DFT results

Formula, Symmetry, Case, Method, Remark, ΔEf [eV per atom], lab value
AlAs3BIn, Imm2, -, DFT (PBEsol), -, 0.01, -
As4Sr3, Fdd2, -, WC, doubtful: it includes the strain energy of another functional's geometry, -0.97, -
Br6GeHg, -, freestanding sheet, r2SCAN meta-GGA, doubtful: it includes the strain energy of another functional's geometry, -0.62, -
CoPtSi2, Pmn21, -, MACE-MPA-0 (machine-learned potential), -, -0.61, -
GeBiSbTe4, R3m, -, r2SCAN meta-GGA, doubtful: it includes the strain energy of another functional's geometry, -0.13, -
AsPSe2Te, Cm, -, PET-OMat-S+D3(BJ) (machine-learned potential), -, -0.02, -
ordered CdSe0.5Te0.5, R3m, -, DFT (PBEsol), doubtful: it includes the strain energy of another functional's geometry, -0.44, -
ordered Ag5PS4I1.5Cl0.5, Cm, -, DFT (PBE), -, -0.23, -
Pt6NiPdSi8, Cm, -, PET-OMat-S (machine-learned potential), -, -0.62, -
C6Hf5Zr, C2/m, -, PET-MAD-S 1.6 (machine-learned potential), -, -1.11, -
B2 RuTi, Pm-3m, -, DFT (PBEsol), -, -0.74, formation enthalpy = -0.7981 eV/atom (calorimetry)
AlGaInSb3, Pm, -, PET-OMat-S+D3(BJ) (machine-learned potential), -, -0.05, -
NbWS2Te2, Cm, -, PET-OMAD-S (machine-learned potential), doubtful: it includes the strain energy of another functional's geometry, -0.63, -
zircon-type HfO4Si, -, -, r2SCAN meta-GGA, doubtful: it includes the strain energy of another functional's geometry, -3.52, "formation enthalpy = -2050.6 kJ/mol, or -3.5422 eV/atom (hafnon (zircon structure), 298 K, drop solution calorimetry)"
Hf2Se3Te3Zr, Cm, -, PBE+D3(BJ), -, -1.08, -
Cu8O2SSe, F-43m, -, r2SCAN+D4, -, -0.24, -